{"compound": "MgZn6O7", "space_group": "C2/m", "method": "GGA-PBE", "crystal density [g/cm³]": 6.222, "average nearest-neighbor distance [Å]": 2.148, "lattice parameter a [Å]": 10.13, "b-axis lattice constant [Å]": 3.057, "unit cell dimension c [Å]": 9.161, "β (conventional cell) [degrees]": 95.75}
{"compound": "LaAg3Si2", "space_group": "P6/mmm, hexagonal", "method": "GGA-PBE", "crystal density [g/cm³]": 7.171, "average nearest-neighbor distance [Å]": 2.769, "lattice parameter a [Å]": 5.809, "unit cell dimension c [Å]": 4.109, "mean Ag-site bond distance (CN = 4) [Å]": 2.652}
{"compound": "ordered Ga0.75In0.25P", "space_group": "P3m1, trigonal", "method": "GGA-PBEsol", "crystal density [g/cm³]": 4.350, "average nearest-neighbor distance [Å]": 2.378, "lattice parameter a [Å]": 3.907, "unit cell dimension c [Å]": 12.93, "mean P-site bond distance (CN = 4) [Å]": 2.405}
{"compound": "MgZn2O3", "space_group": "Cmc21, orthorhombic", "system": "Cmc21 order with 33% unlike pairs", "method": "GGA-PBEsol", "crystal density [g/cm³]": 4.738, "average nearest-neighbor distance [Å]": 1.970, "lattice parameter a [Å]": 3.259, "b-axis lattice constant [Å]": 16.82, "unit cell dimension c [Å]": 5.194}
{"compound": "6H-SiC", "space_group": "P63mc", "system": "started as P63mc (form 2)", "lab value": "density = 3.217 g/cm³ (6H, X-ray), a = 3.08, c = 15.11 Å (α, hexagonal, 300 K)", "method": "GGA-PBEsol", "crystal density [g/cm³]": 3.221, "average nearest-neighbor distance [Å]": 1.885, "lattice parameter a [Å]": 3.079, "unit cell dimension c [Å]": 15.11, "closest interatomic contact involving silicon [Å]": 1.884}
{"compound": "Ca2ZrTiO6", "space_group": "P4/mmm, tetragonal", "method": "GGA-PBE", "crystal density [g/cm³]": 4.042, "average nearest-neighbor distance [Å]": 2.142, "lattice parameter a [Å]": 5.661, "unit cell dimension c [Å]": 4.041, "mean Ca-site bond distance (CN = 12) [Å]": 2.840}
{"compound": "Pb3SeTe2", "space_group": "P-3m1, trigonal", "method": "r2SCAN meta-GGA", "crystal density [g/cm³]": 8.022, "average nearest-neighbor distance [Å]": 3.185, "lattice parameter a [Å]": 4.536, "unit cell dimension c [Å]": 11.10, "mean Pb-site bond distance (CN = 6) [Å]": 3.208}
{"compound": "NaBiS2", "space_group": "R-3m, rhombohedral", "method": "GGA-PBE", "crystal density [g/cm³]": 5.008, "average nearest-neighbor distance [Å]": 2.882, "lattice parameter a [Å]": 4.074, "unit cell dimension c [Å]": 20.49, "closest interatomic contact involving bismuth [Å]": 2.856}
{"compound": "spinel CoRh2O4", "system": "+2% biaxial strain in the (001) plane", "method": "r2SCAN meta-GGA", "crystal density [g/cm³]": 6.990, "average nearest-neighbor distance [Å]": 2.008, "shortest O–neighbor distance in the first coordination shell [Å]": 1.991, "maximum first-shell bond length around oxygen [Å]": 2.067, "ε⊥ (normal to the (001) plane) [%]": -2.369}
{"compound": "NaMgF3", "space_group": "Pm-3m", "lab value": "a = 3.96 Å (cubic perovskite, above 900 C); NaMgF3 (neighborite, perovskite type, Pcmn, Pnma): density = 3.058 g/cm³ (X-ray density)", "method": "GGA-PBEsol", "crystal density [g/cm³]": 2.924, "average nearest-neighbor distance [Å]": 2.111, "lattice parameter a [Å]": 3.898, "closest interatomic contact involving magnesium [Å]": 1.949}
{"compound": "MoSiC2", "space_group": "P63mc, hexagonal", "method": "GGA-PBEsol", "crystal density [g/cm³]": 5.350, "average nearest-neighbor distance [Å]": 1.928, "lattice parameter a [Å]": 3.088, "unit cell dimension c [Å]": 11.13, "mean Mo-site bond distance (CN = 4) [Å]": 2.039}
{"compound": "Rb2PtC2", "space_group": "P-3m1", "lab value": "a = 5.369, c = 5.224 Å (diffraction)", "method": "GGA-PBE", "crystal density [g/cm³]": 4.764, "average nearest-neighbor distance [Å]": 2.189, "lattice parameter a [Å]": 5.479, "unit cell dimension c [Å]": 5.228, "mean Rb-site bond distance (CN = 3) [Å]": 3.209}
{"compound": "1T-VTe2", "lab value": "a = 3.689, c = 6.405 Å (CdI2 type)", "method": "PBE+D3(BJ)", "crystal density [g/cm³]": 7.234, "average nearest-neighbor distance [Å]": 2.675, "lattice parameter a [Å]": 3.574, "unit cell dimension c [Å]": 6.351, "mean Te-site bond distance (CN = 3) [Å]": 2.675}
{"compound": "Ga2NP", "space_group": "P-6m2", "method": "PBE+D3(BJ)", "crystal density [g/cm³]": 3.940, "average nearest-neighbor distance [Å]": 2.091, "lattice parameter a [Å]": 3.622, "mean Ga-site bond distance (CN = 3) [Å]": 2.091}
{"compound": "Na2TaNbO6", "space_group": "R-3, rhombohedral", "method": "GGA-PBEsol", "crystal density [g/cm³]": 5.826, "average nearest-neighbor distance [Å]": 2.063, "lattice parameter a [Å]": 5.496, "unit cell dimension c [Å]": 13.59, "mean Na-site bond distance (CN = 3) [Å]": 2.403}
{"compound": "Ba2SrSn3O9", "space_group": "P-3m1, trigonal", "method": "GGA-PBE", "crystal density [g/cm³]": 6.616, "average nearest-neighbor distance [Å]": 2.249, "lattice parameter a [Å]": 5.890, "unit cell dimension c [Å]": 7.206, "mean Sn-site bond distance (CN = 6) [Å]": 2.082}